HSE03 gives CoCu₂Ni in C2/m, No. 12 a net magnetic moment of 0.7 μB/atom. MGGAC gives Ca₃AlGaAs₄ in C2, No. 5 a hole mass (harmonic mean over directions) of 0.335 m_e. PBEsol predicts that V₂Al in Cmcm, No. 63 has a bulk modulus of 166 GPa. PET-MAD-S 1.6 (machine-learned potential) gives CdZn5S4Te2 in P3m1 a bulk modulus of 60 GPa. mBEEF predicts that Ca₂NI in P6₃/mmc, No. 194 (+3% (101̄0) biaxial strain, out-of-plane dimension fixed) has an energy relative to the unstrained cell of 13.90 meV/atom and a mean in-plane stress, positive in tension of 3.020 GPa. MS-PBEl predicts that TeSe2 in Cmmm has a density of states within about 0.2 eV of the Fermi level of 0.583 states/eV per atom and a mean Fermi velocity of 3.915 10⁵ m/s. LDA gives Na8SeO3 in Pm-3m a mean electron effective mass of 0.29 m_e. HSE06 predicts that Zr₄Zn₃In in P4/mmm, No. 123 has a calculated band gap of 0.0 eV. vdW-DF3-opt1 gives PtAl₇ in Fm3̄m, No. 225 a formation energy of -0.2 eV/atom. PBEsol predicts that Au2AlGaS4 in I-4 has a lowest optical phonon at the zone centre (negative if imaginary) of -32.30 cm⁻¹. PBEsol predicts that In₄SnO₈ in C2/m, No. 12 (remark: without LO-TO splitting) has a highest zone-center phonon frequency of 683 cm-1. SG4 predicts that Ba₂SrMg in Cmmm, No. 65 has a volume of 49 Å³/atom. AM05 predicts that Na₃MnH₆ in R3̄, No. 148 (-1.2% biaxial strain parallel to (112̄0)) has a net magnetic moment of 0.2 μB/atom. r²SCAN predicts that InB₃Sb₄ in R3m, No. 160 (pressure: 10 GPa) has a density of states within about 0.2 eV of the Fermi level of 0.246 states/eV per atom. PBEsol predicts that In3Al2P3As2 in Imm2 has a lowest optical phonon at the zone centre (negative if imaginary) of 45.21 cm⁻¹. HSE06 predicts that LaCoPtAs₂ in I4̄m2, No. 119 (remark: doubtful) has a volume of 19 Å³/atom. PBEsol+DMFT gives V₂W in I4/mmm, No. 139 a largest lasting moment of a d shell in the paramagnet of 0.223 μB, a largest instantaneous moment of a d shell of 1.849 μB and a mass enhancement of the quasiparticles of 1.212. r²SCAN gives ordered Mg₀.₅Cd₀.₅S in R3̄m, No. 166 a calculated smallest direct gap of 1.908 eV. HSE12s gives LaAl₂Sb in P4/mmm, No. 123 a volume of 24 Å³/atom. PET-OMat-S (machine-learned potential) predicts that Cs₂MoF₅ in P4/mmm, No. 123 (+0.75% biaxial strain parallel to (001)) (remark: not the ground state) has an energy relative to the unstrained cell of 0.279 meV/atom and a mean in-plane stress, positive in tension of 0.239 GPa. HSE06 predicts that ordered Ge₀.₅Si₅.₅C in R3m, No. 160 has a formation energy of 0.3 eV/atom. HSE06 predicts that MgTe in F-43m (-2% uniaxial strain along [110]) has a calculated band gap of 3.2 eV. Experiment gives unstrained MgTe (F-43m) a band gap of 3.6 eV. HSE06 predicts that K₂CdThS₄ in P2/m, No. 10 (remark: doubtful: it includes the strain energy of another functional's geometry) has a formation energy of -1.5 eV/atom. LDA predicts that Cs₂LiOCl in P4/mmm, No. 123 (remark: doubtful) has a hole mass (harmonic mean over directions) of 1.114 m_e.